Computed values

Crystal	Symmetry	Case	Functional	Remark	Result	lab value
Sc₂AsS(101̄0)	R3̄m, No. 166	10.8 Å thick film	r²SCAN	-	density of states within about 0.2 eV of the Fermi energy 0.486 states/eV per atom	-
Hf₂MoRu(110)	P4/mmm, No. 123	9.1 Å thick film	r²SCAN	-	γ_surf 2.48 J/m2	-
Hf3Ru3Ge2Si	P-62m	-	DFT-LDA	-	density of states within about 0.4 eV of the Fermi energy 0.462 states/eV per atom	-
MnTeMoO₆	-	neutral O vacancy (V_O) (site 3 of 3) in a sheet, 36 atoms per supercell	GGA-PBEsol	doubtful	electron affinity 4.89 eV	-
Sc₃Te₂Se₂	P1̄, No. 2	Ga substitutional on Sc (Ga_Sc) (next to 3 Se and 3 Te), 1 out of 12	SG4	-	density of states within about 0.4 eV of the Fermi energy 0.314 states/eV per atom	-
LaMn6Sn4Ge2	P6/mmm	(10-11) surface, 12.2 Å film	MACE-MPA-0 (machine-learned potential)	-	γ_surf 1.07 J/m2	-
Cs₂LuAgF₆(110)	Fm3̄m, No. 225	9.7 Å thick film	N12-SX	-	electron affinity 2.78 eV	-
MgAg₃	P6₃/mmc, No. 194	-	AM05	-	calculated bandgap energy 0.00 eV	-
Ag₂Sn	C2/m, No. 12	As substitutional on Sn (As_Sn), 1 out of 12	DFT-LDA	doubtful: it includes the strain energy of another functional's geometry	energy of substitution 0.20 eV	-
CoPt₂Cu₂(101̄1)	R3̄m, No. 166	9.2 Å thick film	DFT-LDA	-	E_vac − EF 5.11 eV	-
HfV2O7	Pa-3	Ag substituting for V, 1 in 8	r²SCAN	-	net μ_spin per cell 2 μ_B; maximum atom-resolved spin moment 0.824 μ_B	-
In₄HfTiSe₆	Pm, No. 6	-	rev-vdW-DF2	-	ρ_calc 6.130 g/cc; mean nearest-neighbour distance 2.737 Å; unit-cell parameter a 7.972 Å; length of lattice vector b 3.804 Å; lattice parameter c 10.45 Å; β angle of the conventional unit cell 97.44 degrees	-
SrRuGe₃(112̄0)	P6₃/mmc, No. 194	12.3 Å thick film	PET-OMat-S (machine-learned potential)	-	γ_surf 0.85 J/m2	-
TaZn₂	P6₃/mmc, No. 194	-	MS-PBEl	doubtful: the average over energy may be far from the value at the Fermi level itself, and can even change the other way	density of states within about 0.4 eV of the Fermi energy 0.602 states/eV per atom	-
Ag₄TiTe₄	I4̄2m, No. 121	-	GW (G₀W₀@PBEsol)	-	calculated max. energy gap near EF 2.036 eV; calculated energy of the lowest unoccupied state relative to the highest occupied state 2.036 eV	-
LiTlCl₄	C2/m, No. 12	-	rVV10	-	wavenumber of the lowest-lying optical phonon at the Brillouin zone centre (negative if imaginary) 67.30 cm⁻¹	-
MgHgZnS3	Imm2	(010) surface, 6.0 Å film	r²SCAN	-	electron affinity 3.85 eV	-
Sr₂Pd₄InAs₃	C222, No. 21	Cd substitutional on Pd (Cd_Pd) (site 1 of 3), 1 out of 12	HSE	-	energy of substitution 0.66 eV	-
TiZrO	P3m1	-	MACE-MPA-0 (machine-learned potential)	-	C44 77.27 GPa; Poisson's ratio (Hill) 0.320; speed of sound (longitudinal, polycrystalline) 6.911 km/s; isotropic aggregate VS 3.554 km/s; Debye temperature (elastic) 488.5 K	-
Hf2TaS3Te3	-	sheet	GGA-PBEsol	doubtful	E_vac − EF 4.63 eV	-
HfPd2Cu	Pmmn	Zr substituting for Hf, 1 in 8	r²SCAN	-	density of states within about 0.4 eV of the Fermi energy 0.391 states/eV per atom	-
chalcopyrite ZnGeP2	I-42d	-	r²SCAN	-	bulk elastic modulus 84 GPa	bulk modulus 79 GPa (energy-dispersive x-ray diffraction in a diamond anvil cell)
AuCu₂AlS₄	I4̄2m, No. 121	neutral S-on-Au antisite (S_Au), 32-atom supercell, referenced to the pure elements	MS-PBEl	doubtful: it includes the strain energy of another functional's geometry	formation enthalpy 1.39 eV	-
Ta₂MnFe	P4/mmm, No. 123	-	DFT-LDA	-	total magnetic moment per atom 0.18 μB/atom	-
Mg₂MnAu₉	P4/mmm, No. 123	neutral Au vacancy (V_Au) (site 2 of 4), 24 atoms per supercell	GGA-PBEsol	-	density of states within about 0.4 eV of the Fermi energy 0.367 states/eV per atom; spin polarization near EF -20.28 %; net μ_spin per cell 9.041 μ_B; maximum atom-resolved spin moment 4.226 μ_B	-
MnBi2S4	I41/amd	Ge substituting for Bi, 1 in 8	DD-r²SCANH	doubtful	maximum atom-resolved spin moment 4.296 μ_B	-
Cu3Au-type Ni₃Sn	-	Ga substitutional on Ni (Ga_Ni), 1 out of 24	r²SCAN+rVV10	-	density of states within about 0.4 eV of the Fermi energy 0.527 states/eV per atom	-
Ca4Al3GaAs4O4	Cm	-	HSE	-	mean Al NN distance 1.750 Å; mean Ga NN distance 1.864 Å	-
Ca₂NI	P6₃/mmc, No. 194	La substitutional on Ca (La_Ca), 1 out of 16	r²SCAN+D3(BJ)-ATM	doubtful	net μ_spin per cell 0.333 μ_B; maximum atom-resolved spin moment 0.029 μ_B	-
Ga₃Al₂N₂P₃	I4̄m2, No. 119	neutral Ga-on-Al antisite (Ga_Al), 50-atom supercell, referenced to the pure elements	HSE	-	formation enthalpy 1.01 eV	-
HfPt₆Cu	P4/mmm, No. 123	Mn substitutional on Cu (Mn_Cu), 1 out of 4	r²SCAN	doubtful	net μ_spin per cell 4.389 μ_B	-
FeMn4CoPt4	Amm2	-	PBEsol+DMFT	-	largest lasting magnetic moment of any d shell in the paramagnetic regime 3.809 μ_B; maximum instantaneous local moment of a d shell 3.929 μ_B	-